Computed values

| Crystal | Symmetry | System | Theory | Remark | Result | experiment |
|---|---|---|---|---|---|---|
| ZnK4As2 | #166 | - | PET-MAD-S 1.6 (machine-learned potential) | without LO-TO splitting | ω_max(Γ) 334 1/cm | - |
| wurtzite zinc sulfide | #186 | +2.4% uniaxial strain along [0001], other dimensions held | HSE06@PBE | - | calculated bandgap 3.3 eV | unstrained ZnS (2H, P63mc): band gap = 3.91 eV (2 K, gap at Gamma) |
| magnesium diboride | #191 | on the lattice of LuB2 | PBEsol | - | calculated bandgap 0.0 eV | unstrained MgB2 (P6/mmm): band gap = 0 eV (a metal, no gap) |
| TaSiC2 | P-6m2 | - | PET-OMat-S (machine-learned potential) | - | lowest zone-center optical phonon frequency (negative if imaginary) -218.3 1/cm | - |
| Nb2TiC | #194 | - | LDA | - | mean density of states in a window of roughly ±0.2 eV centred on EF 1.079 states/eV per atom | - |
| antifluorite magnesium germanide | - | - | HSE06 | - | calculated bandgap 0.5 eV | band gap = 0.54 eV (polycrystal) |
| NbVC | #119 | on the lattice of VMoC | r²SCAN | - | mean density of states in a window of roughly ±0.2 eV centred on EF 0.778 states/eV per atom; Drude plasma energy ħω_p averaged over directions 3.527 eV; free-carrier plasma energy in the ab plane 3.952 eV; unscreened plasma frequency along c 2.466 eV; (ρλ)_avg over directions 11.38 10⁻¹⁶ Ω m²; in-plane ρ0 × λ (⊥ c) 9.061 10⁻¹⁶ Ω m² | - |
| Al2InPAs2 | #156 | -1.5% uniaxial strain along [1-100] | PBEsol | - | E_strained − E_unstrained 1.620 meV/atom; tension-positive uniaxial stress -1.438 GPa | - |
| WNbTaC3 | #107 | - | r²SCAN | - | mean density of states in a window of roughly ±0.2 eV centred on EF 0.355 states/eV per atom | - |
| zinc-blende GaP | F-43m | - | HSE06@PBE | - | calculated bandgap 2.3 eV | band gap = 2.24 eV (sphalerite, 298 K) |
| Mg2CaSbAs | #156 | 3 + 3 superlattice | PBEsol | - | κl,avg (300 K) 3.120 W/m·K; basal-plane (⊥ c) lattice thermal conductivity at room temperature 3.404 W/m·K; κL along the c axis at room temperature 2.554 W/m·K; direction-averaged lattice contribution to the thermal conductivity at room temperature with every element isotopically pure 3.146 W/m·K | - |
| NbTaC | #156 | on the lattice of TaNbN | r²SCAN | - | room-temperature resistivity 16 μΩ-cm | - |
| Si2P2O | Cmc21 | - | PET-MAD-S 1.6 (machine-learned potential) | - | incompressibility 38 GPa | - |
| NaCl-type tin antimonide | - | - | PW91 | - | elastic stiffness c44 16.49 GPa; Drude plasma energy ħω_p averaged over directions 8.619 eV; (ρλ)_avg over directions 9.205 10⁻¹⁶ Ω m²; polycrystalline Poisson's ratio ν (Hill average) 0.282; longitudinal acoustic velocity (polycrystalline average) 3.665 km s⁻¹; transverse sound velocity vt of the polycrystalline aggregate 2.019 km s⁻¹ | - |
| delafossite silver indium oxide | - | -0.5% biaxial strain in the (0001) plane | SCAN | - | me* 0.32 m₀ | - |
| CdSc | #221 | on the lattice of AgCd | PBEsol | - | mean nearest-neighbour distance 2.864 Å; average Sc-site bond length (8 nearest neighbors) 2.864 Å | - |